Calculated properties

Sc-Ir-Bi compound ScIrBi [F-43m], (110) slab, 4.5 Å slab by DFT-PBEsol → theoretical electronic band gap 0.00 eV
Zn4SSe2Te [R3m], (11-20) surface, 6.0 Å film by DFT-HSE06 → theoretical electronic band gap 2.86 eV
Na2CdTiO4 (sodium cadmium titanium oxide) [I-4], (100) slab, 7.6 Å slab by GW (G0W0 from r2SCAN) → theoretical electronic band gap 4.55 eV
CaRhZn2 [Cmcm] by DFT-HSE06 → theoretical electronic band gap 0.00 eV
CdAs2 [P41212], (001) surface, 15.4 Å film by HISS → theoretical electronic band gap 2.01 eV; vs measured: bulk CdAs2 (I4122): band gap = 1.0 eV (approximate value, crystalline)
W-Pt compound WPt [Pmma] by vdW-DF2 → theoretical electronic band gap 0.00 eV
Ca2MgRh2 [P4/mbm], (100) surface, 13.9 Å film by DFT-HSE06 → theoretical electronic band gap 0.00 eV
Mo2RhNi [I4/mmm] by DFT-PBEsol → theoretical electronic band gap 0.00 eV
β-cristobalite SiO2 [I-42d] by mBJ → theoretical electronic band gap 9.15 eV; vs measured: SiO2 (P3221): optical gap = 8.5 eV (the onset of absorption, not the exciton's peak, at 80 K, by optical absorption, on a single crystal)
YNiSiN, thin film exposing the (100) face, about 7 Å thick, orientation given in the ordered crystal's axes, with cobalt in place of the outermost nickel by DFT-HSE06 → theoretical electronic band gap 0.00 eV
chalcopyrite CuGaS2 [I-42d] by DFT-HSE06 → theoretical electronic band gap 2.18 eV; vs measured: band gap = 2.38 eV (chalcopyrite, 298 K)
La3B2N4 [Immm], (100) surface, 7.2 Å film by DFT-HSE06 → theoretical electronic band gap 0.00 eV
ZnSe (zinc selenide) [Pmmn] by DFT-HSE06 → theoretical electronic band gap 2.36 eV; vs measured: ZnSe (phase not stated): band gap = 2.8 eV (77 K)
Hf2TaS5Te [Cm], sheet, 1 layer by HSE06+D3(BJ) → theoretical electronic band gap 0.00 eV
Mn-Rh-Cd-In compound MnRh6Cd3In2 [Cmmm] by BEEF-vdW → theoretical electronic band gap 0.00 eV
SiS [Cmc2_1] by r2SCAN+rVV10 (remark: doubtful: a label or description may not fit the structure that was computed) → theoretical electronic band gap 0.18 eV